Task: estimate the SG4 result for Cu7ScO12 (Im-3, cubic).
Answer: volume 9.3 Å3/atom

Q: What does MACE-MPA-0 (machine-learned potential) give for FeCoMn (Pnma) (+2% uniaxial strain along [010])?
A: The volume is 10.9 Å3/atom.

Q: What does PBEsol give for MgPb2SbP (Cmc2_1, orthorhombic)?
A: The volume is 27.3 Å3/atom.

Q: What does r²SCAN give for Y3N2 (R-3m, rhombohedral)?
A: The volume is 18.5 Å3/atom.

Q: What does r²SCAN give for BiTeSe3 (P2_1/m, monoclinic) (external pressure of 1 GPa)?
A: The volume is 31.0 Å3/atom.

Q: What does HSE06 give for monteponite (CdO)?
A: The volume is 13.0 Å3/atom.
Experimentally, CdO (Fm-3m) has a volume of 12.94 Å³/atom (diffraction).

Q: What does r²SCAN give for Au5Ir3 (P4/mmm, tetragonal)?
A: The volume is 16.2 Å3/atom.

Q: What does r²SCAN give for In2Ag2Cu4Au (C2/m, monoclinic)?
A: The volume is 15.6 Å3/atom.